r2SCAN+D3(BJ) gives a 2D form of Bi2Sb2STe5 in No. 6 (3-layer) (remark: doubtful) an electron affinity χ of 4.84 eV.

In the lab, CsF (Fm-3m) shows a formation enthalpy of -553.4 kJ/mol (298.15 K, evaluated thermochemical data). PBE+D3 gives rock salt CsF in No. 225 a formation energy per atom of -2.98 eV/atom.

revTPSS gives NiZnS4 in P21/c (remark: doubtful: it includes the strain energy of another functional's geometry) a formation energy per atom of -0.27 eV/atom.

DFT (PBEsol) predicts that a neutral Si-site vacancy (next to 1 Ge, 1 Mo, 4 Si and 4 W) in W2MoGeSi5 in No. 8 (simulation box of 27 atoms) has a density of states within about 0.4 eV of the Fermi energy of 0.363 states/eV per atom.

DFT (PBE) gives Fe3CoPtNi in Amm2 a formation energy per atom of -0.08 eV/atom.

DFT (PBEsol) gives Ni substituting for Cu in CuAu-ordered CuInS2 in P-4m2 (1 in 8) a unit-cell parameter a of 3.890 Å, a lattice parameter c of 5.467 Å, a mean distance between the dopant and its 4 nearest neighbours of 2.214 Å and an atomic volume change ΔΩ/Ω0 of -0.406 %.

PBE+D4 gives the (110) face of CaSO4 in No. 216 (6.0 Å thick film) a valence band maximum below the vacuum level of 7.44 eV.

SevenNet-0 (machine-learned potential) predicts that the (110) surface of Al2CoCu in P4/mmm (4.0 Å film) has a γ_surf of 1.51 J/m^2.

DFT-LDA predicts that the (11-20) face of ordered In0.4Ga0.6P in No. 160 (7.9 Å thick film) (remark: doubtful: it includes the strain energy of another functional's geometry) has a γ_surf of 0.83 J/m^2.

MACE-MPA-0 (machine-learned potential) gives the (010) face of InGa3AsPSb2 in No. 8 (8.4 Å thick film) a γ_surf of 0.43 J/m^2.

revPBE+D3(BJ) gives neutral Si on the C site (site 3 of 5) in 15R-SiC (40-atom cell, Si-rich growth conditions) (remark: doubtful: it includes the strain energy of another functional's geometry) a defect formation enthalpy ΔHf of 4.05 eV.

SevenNet-l3i5 (machine-learned potential) predicts that a neutral Zr-site vacancy in ordered Zr0.5Ti0.5N in No. 166 (28-atom cell, chemical potentials of the pure elements) has a defect formation enthalpy ΔHf of 2.53 eV.

PET-OMat-S (machine-learned potential) gives the (11-20) face of CuGaSSe in No. 156 (3.9 Å thick film) a γ_surf of 0.14 J/m^2.

DFT (PBE) predicts that In2AlP2As in No. 156 has a direction-averaged hole mass mh (harmonic mean) of 0.122 m_e, an arithmetic mean of the Voigt and Reuss shear moduli of 32.61 GPa, a VRH-averaged elastic modulus E of 83.15 GPa, a C11 of 110.7 GPa and a C12 of 39.29 GPa.

DFT (PBE) gives Sn2GeSiO8 in No. 44 a formation energy per atom of -1.79 eV/atom.

DFT (PBEsol) predicts that a neutral Zr-site vacancy in a sheet of ZrPI (simulation box of 36 atoms) (remark: doubtful) has a valence band maximum below the vacuum level of 5.40 eV.